ilmenite-type ZnSnO3 in R-3, substitutional Co on the Sn site (Co(Sn)), 1 in 8
functional: HSE06
remark: doubtful
theoretical largest eigenvalue gap in the neighborhood of the Fermi level: 2.129 eV
experiment: undoped ZnSnO3 (R-3): band gap = 3.7 eV (powder, optical absorption)

Ga5Al2P7 in R3m
functional: r2SCAN
unit cell dimension a: 3.861 Å
lattice parameter c: 66.19 Å

CaPtSi in P2_1/c, (010) face, 8.6 Å film
functional: PBEsol
work function: 3.56 eV

Nb5SiAs2 in C2/c, neutral Nb-on-As antisite defect (Nb(As)), 32-atom cell, from the pure elements
functional: HSE06
remark: doubtful: it includes the strain energy of another functional's geometry
defect formation enthalpy ΔHf: 2.65 eV